crystal & symmetry & method & result & lab value \\
\hline
La3HfBi5 & P63/mcm & PBEsol, at 300 K with vibrations & mean atomic volume at room temperature from the PBEsol functional with lattice vibrations 29.66 A^3/atom & volume = 29.77 Å³/atom (293 K, diffraction) \\
silver gallium telluride & I-42d & hybrid DFT (HSE06) & total magnetic moment per atom 0.0 μB per atom & - \\
Cs6Na2Te & Fm-3m & r2SCAN+rVV10 & density 2.09 g/cm³; crystal binding energy relative to isolated atoms 1.40 eV/atom & - \\
Sc2UO6 & P-31m & DFT (r2SCAN) & density 6.26 g/cm³; signed distance to the hull of all other phases (positive above) 64 meV per atom; crystal binding energy relative to isolated atoms 6.95 eV/atom & - \\
PbZnS2 & Pnma & DFT (r2SCAN) & ΔEf -0.8 eV/atom & - \\
Li2BaSnSe4 & I-42m & r2SCAN+rVV10 & calculated Kane energy at the minimum direct band gap 0.00 eV; calculated blueshift of the optical absorption onset from the electronic band gap 0.76 eV & - \\
silicon dioxide & Cc & r2SCAN+rVV10 & average volume per atom 14 A^3/atom & volume = 14.74 Å³/atom (diffraction) \\
In2HSe3I & Cm & r2SCAN+rVV10 & ΔEf -0.5 eV/atom & - \\
YPaIr2Ge4 & Immm & DFT (r2SCAN) & degree of current spin polarization (negative when minority-spin dominated) 0.0 %; ωp,min over all directions 1.54 eV; max. eigenvalue of the ωp tensor 2.84 eV; ρλ figure of merit 32.9 10⁻¹⁶ Ω m²; (ρλ)_min (best transport axis) 21.9 10⁻¹⁶ Ω m²; ρλ figure of merit along the least favorable axis 54.7 10⁻¹⁶ Ω m² & - \\
Zr2SnB & P63/mmc & DFT (r2SCAN) & average volume per atom 19 A^3/atom & - \\
BaMgH4 & Cmcm & hybrid DFT (HSE06) & calculated band gap 3.2 eV & - \\
Sc3Al2C2O2N & R-3m & r2SCAN, of the electrons alone, at long wavelengths & refraction index 2.875; linear birefringence 0.291 & - \\